{"formula": "Hf3ZrO8", "sg": "P-42m", "case": "-1.2% biaxial strain in the (001) plane", "xc": "DFT (PBEsol)", "lowest ω_opt(Γ) (< 0 if imaginary) [cm⁻¹]": 87.88}
{"formula": "4H-SiC", "xc": "DFT (PBEsol)", "relative energy vs. the R3m polymorph [meV atom⁻¹]": -0.48}
{"formula": "trigonal Ga1 H9 Sc2", "sg": "P-3m1", "xc": "PET-OMat-S (machine-learned potential)", "remark": "without LO-TO splitting", "highest phonon wavenumber at q = 0 (without LO–TO splitting) [cm⁻¹]": 1846}
{"formula": "Zn2NBr", "sg": "P3m1", "case": "on the lattice of Zn2NI", "xc": "PBE+D3(BJ)", "remark": "without LO-TO splitting", "highest phonon wavenumber at q = 0 (without LO–TO splitting) [cm⁻¹]": 579}
{"formula": "orthorhombic Mo1 O12 W3", "sg": "Amm2", "case": "uniaxial strain ∥ [010]: +1.2%", "xc": "DFT (r2SCAN)", "ΔE vs. the undeformed cell [meV atom⁻¹]": 1.364, "uniaxial tensile stress (negative in compression) [GPa]": 2.731}
{"formula": "Ge9Si2C5", "sg": "Pm", "case": "at 4 GPa", "xc": "optB88-vdW", "V/N [Å3/atom]": 16.5}
{"formula": "cubic Au", "sg": "Fm-3m", "xc": "DFT-LDA", "C44 [GPa]": 65.79, "VRH Poisson's ratio": 0.408, "polycrystalline longitudinal elastic wave velocity vl [km/s]": 3.699, "transverse elastic wave velocity in the polycrystal [km/s]": 1.459, "θD^el [K]": 192.8, "experiment": "C44 41.95 GPa (fcc, single crystal, 300 K), Poisson's ratio 0.42, longitudinal speed of sound 3240 m/s, or 3.24 km/s (293 K, hard drawn), transverse speed of sound 1220 m/s, Debye temperature 175 K (resistivity, electrical conductivity)"}
{"formula": "cubic perovskite CsPbBr3", "xc": "DFT (PBE)", "remark": "doubtful: it includes the strain energy of another functional's geometry", "relative energy vs. the I4/mcm polymorph [meV atom⁻¹]": 12.52}
{"formula": "PbSn3O4", "case": "sheet", "xc": "SCAN", "remark": "doubtful: it includes the strain energy of another functional's geometry", "E_f [eV per atom]": -1.28}
{"formula": "monoclinic C1 Cr1 Hf1 N1", "sg": "Cm", "xc": "DFT (PBE)", "largest on-site spin moment [μ_B]": 2.038}
{"formula": "o-HfO2", "sg": "Pca21", "xc": "DFT (PBEsol)", "V/N [Å3/atom]": 11.0, "experiment": "HfO2 (P21/c): volume 11.53 Å³/atom (diffraction)"}
{"formula": "tetragonal Ga4 N1 P3", "sg": "P-4m2", "xc": "rev-vdW-DF2", "me* [m_e]": 0.07}
{"formula": "rhombohedral Cl1 Cu1 F1 H1", "sg": "R3m", "case": "biaxially strained by +2% in the (0001) plane, cell otherwise fixed", "xc": "PBE+D3(BJ)", "avg. NN distance rNN [Å]": 1.563, "shortest H–neighbor distance in the first coordination shell [Å]": 0.954, "maximum first-shell H–neighbour separation r_max [Å]": 0.954}
{"formula": "trigonal Te", "sg": "P3121", "case": "+2% biaxial strain in the (0001) plane, other dimensions held", "xc": "PBE+D3(BJ)", "remark": "doubtful", "avg. NN distance rNN [Å]": 2.927, "shortest Te–neighbor distance in the first coordination shell [Å]": 2.927, "maximum first-shell Te–neighbour separation r_max [Å]": 2.927}
{"formula": "monoclinic C1 Hf2 N3 Ti2", "sg": "Cm", "case": "biaxial ε∥ = +0.8%, (001) plane", "xc": "DFT (r2SCAN)", "V/N [Å3/atom]": 10.9}
{"formula": "NiSb2", "sg": "Pnnm", "case": "+1.6% biaxial strain in the (010) plane, other dimensions held", "xc": "DFT (PBEsol)", "DOS within ~0.2 eV of EF [states/eV per atom]": 0.420, "ΔE vs. the undeformed cell [meV atom⁻¹]": 7.288, "average of the two in-plane principal stresses (tension taken as positive) [GPa]": 3.416}
{"formula": "Mn3Cu3HgAl5", "sg": "P4mm", "xc": "DFT (PBE)", "DOS within ~0.4 eV of EF [states/eV per atom]": 0.488, "spin polarization near EF [%]": -23.56, "largest on-site spin moment [μ_B]": 2.696}
{"formula": "hexagonal K6 Mn1 Te4", "sg": "P63mc", "case": "(0001)-layered antiferromagnetic order", "xc": "SCAN", "theoretical smallest valence-to-conduction band gap at the same k-point [eV]": 1.944}
{"formula": "RhCu", "sg": "P-6m2", "xc": "DFT (r2SCAN)", "⟨vF⟩ [10⁵ m/s]": 3.599}
{"formula": "cubic Ga1 In1", "sg": "Pm-3m", "xc": "DFT (r2SCAN)", "remark": "doubtful", "⟨vF⟩ [10⁵ m/s]": 14.98}
{"formula": "tetragonal In2 N1 P1", "sg": "P-4m2", "xc": "DFT (PBEsol)", "C44 [GPa]": 43.94}
{"formula": "pyrite-type PtP2", "sg": "Pa-3", "xc": "DFT (r2SCAN)", "incompressibility [GPa]": 193}
{"formula": "monoclinic Al4 As1 P3", "sg": "Cm", "case": "uniaxial strain ∥ [010]: -3.6%", "xc": "revPBE", "me* [m_e]": 0.33}
{"formula": "trigonal Br6 Ge1 Pb1", "sg": "P312", "xc": "r²SCAN+D3(BJ)", "orientationally averaged effective hole mass (harmonic average) [m_e]": 2.343}
{"formula": "orthorhombic O6 Pb2 Sn1 Ti1", "sg": "Pmm2", "xc": "DFT (PBE)", "cell length a [Å]": 3.875, "lattice parameter b [Å]": 7.747, "c lattice constant [Å]": 4.958, "calculated density [g/cc]": 7.553, "avg. NN distance rNN [Å]": 2.042}
{"formula": "hexagonal S1 Se1 Ti1", "sg": "P63mc", "xc": "PBE+D3(BJ)", "V/N [Å3/atom]": 19.7}
{"formula": "trigonal Al3 Ni1 Ru2", "sg": "P-3m1", "xc": "DFT (PBE)", "E_f [eV per atom]": -0.71}
{"formula": "trigonal As1 In2 P1", "sg": "P3m1", "case": "biaxial ε∥ = +1%, (0001) plane", "xc": "DFT (r2SCAN)", "lattice strain perpendicular to the (0001) planes [%]": -0.572}
{"formula": "trigonal S1 Se1 Zr1", "sg": "P3m1", "xc": "optB86b-vdW", "V/N [Å3/atom]": 24.1}
{"formula": "SrI2", "sg": "Fm-3m", "case": "-1.5% biaxial strain in the (001) plane", "xc": "GLLB-SC", "orientationally averaged effective hole mass (harmonic average) [m_e]": 0.648}
{"formula": "orthorhombic Ge2 S1 Se1", "sg": "Pmn21", "case": "biaxial ε∥ = +3%, (010) plane", "xc": "rev-vdW-DF2", "remark": "doubtful", "orientationally averaged effective hole mass (harmonic average) [m_e]": 0.760}
{"formula": "wurtzite MgO", "sg": "P63mc", "xc": "DFT (PBE)", "theoretical Eg [eV]": 3.42, "experiment": "MgO (rocksalt, Fm-3m): band gap 7.5 eV (direct)"}